Calculated properties

GdNi (Cmcm)
functional: RPBE
spin magnetic moment μS on the gadolinium atom: 6.99 Bohr magnetons
spin magnetic moment μS on the nickel atom: 0.04 Bohr magnetons
measured: ordered moment 0.11 μB (orthorhombic CrB type, for Ni, 25 K, Ni L2)

K3GdF6 (P2_1/c)
functional: LAK
spin magnetic moment μS on the gadolinium atom: 6.89 Bohr magnetons

Ba3Gd2P4S16 (Pbcn)
functional: r²SCANh
spin magnetic moment μS on the gadolinium atom: 7.00 Bohr magnetons

CsGdCdSe3 (Cmcm)
functional: optB86b-vdW
spin magnetic moment μS on the gadolinium atom: 6.89 Bohr magnetons

GdB6 (Pm-3m)
functional: r²SCAN+D3
spin magnetic moment μS on the gadolinium atom: 6.97 Bohr magnetons
measured: ordered moment 6.9 μB (for Gd, by neutron diffraction)

GdPd (Cmcm)
functional: PBE0
spin magnetic moment μS on the gadolinium atom: 7.12 Bohr magnetons

GdMnO3 (Pnma)
functional: r²SCAN+D4
spin magnetic moment μS on the gadolinium atom: 6.85 Bohr magnetons
spin magnetic moment μS on the manganese atom: 3.26 Bohr magnetons

C15 GdFe2
functional: r²SCAN0
spin magnetic moment μS on the gadolinium atom: 7.87 Bohr magnetons
spin magnetic moment μS on the iron atom: 3.17 Bohr magnetons